Calculations on Mn₂PAs(010) surface (#26) (t_film = 5.9 Å) with GGA-PBEsol yield a theoretical electronic band gap of 0.00 eV.

Calculations on lithium scandate(001) surface (#92) (t_film = 9.9 Å) with HSE06 hybrid DFT yield a theoretical electronic band gap of 4.60 eV.

With HSE06@PBE, we obtain for Ga₂AlPAs₂(010) surface (#44) (t_film = 11.9 Å) a theoretical electronic band gap of 1.57 eV.

Calculations on a sheet of germanium carbide (#194) (layer count 4) with HSE06@PBE yield a theoretical electronic band gap of 1.28 eV.

With HSE06@PBE, we obtain for MgZn₂Se₃(010) surface (#44) (t_film = 12.2 Å) a theoretical electronic band gap of 2.94 eV.

As measured, bulk ZrTiO4 (alloy, Pbcn) has a band gap of 3.65 eV (diffuse reflectance at room temperature). Calculations on zirconium titanate(001) surface (#13) (t_film = 10.2 Å) with HSE06 hybrid DFT yield a theoretical electronic band gap of 3.88 eV.

Calculations on Si₂GeO₆ (#5) with GGA-PBE yield a theoretical electronic band gap of 4.59 eV.

With GGA-PBEsol, we obtain for the (11-20) surface of Sn2GeSTe2 (P3m1) (6.3 Å film) a theoretical electronic band gap of 0.34 eV.

Measurements on bulk LiF (NaCl structure, Fm-3m) find a band gap of 13.6 eV. With GGA-PBEsol, we obtain for lithium fluoride(110) surface (t_film = 9.9 Å) a theoretical electronic band gap of 6.22 eV.

Calculations on Zr₁₀AlGaSn₆ (#162) with GGA-PBEsol yield a theoretical electronic band gap of 0.00 eV.

With DFT-LDA, we obtain for a sheet of HfSnS₂Se₂ (#6) (layer count 3) a theoretical electronic band gap of 0.00 eV.

When bulk HfO2 (monoclinic, P21/c) is measured, the band gap is 5.7 eV. Calculations on m-hafnium oxide(001) surface (t_film = 5.2 Å) with HSE06@PBE yield a theoretical electronic band gap of 6.07 eV.

With DFT-LDA, we obtain for Ga₆AsP₃N₂ (#1) a theoretical electronic band gap of 1.48 eV.

Calculations on Rb₃Au₃Sb₂ (#166) with DFT-LDA yield a theoretical electronic band gap of 0.87 eV.

Experimentally, KTa0.5Nb0.5O3 (alloy) has a band gap of 3.6 eV. With GGA-PBE, we obtain for K₂TaNbO₆ (#225) a theoretical electronic band gap of 1.66 eV.

Calculations on Ge₄S₂SeTe (#6) with GLLB-SC yield a theoretical electronic band gap of 1.16 eV.

In experiments on bulk CuAlS2 (chalcopyrite, I-42d), the band gap is 3.5 eV (298 K). With GGA-PBE, we obtain for chalcopyrite copper aluminum disulfide(110) surface (#122) (t_film = 3.7 Å) a theoretical electronic band gap of 2.70 eV.

In experiments on bulk ZnO (zinc blende, F-43m), the band gap is 3.27 eV. With HSE06@PBE, we obtain for zinc oxide(110) surface (#216) (t_film = 4.9 Å) a theoretical electronic band gap of 3.13 eV.

In experiments on bulk CsCl (CsCl type, Pm-3m), the band gap is 8.3 eV (mostly low-temperature values). Calculations on beta-cesium chloride(001) surface (t_film = 10.3 Å) with GGA-PBE yield a theoretical electronic band gap of 4.62 eV.

With HSE06 hybrid DFT, we obtain for SiGe₃(010) surface (#44) (slab thickness 19.6 Å, H-passivated) a theoretical electronic band gap of 0.90 eV.

With GGA-PBEsol, we obtain for gamma-TiCu(100) surface (t_film = 9.2 Å) a theoretical electronic band gap of 0.00 eV.

Calculations on InGa₂As₃(100) surface (#44) (t_film = 6.1 Å) with GGA-PBE yield a theoretical electronic band gap of 0.45 eV.

With GGA-PBEsol, we obtain for the (010) surface of AuAlC2N4 (C2/m) (7.9 Å film) a theoretical electronic band gap of 2.25 eV.

With GGA-PBEsol, we obtain for a sheet of molybdenum sulfide selenide a theoretical electronic band gap of 1.54 eV.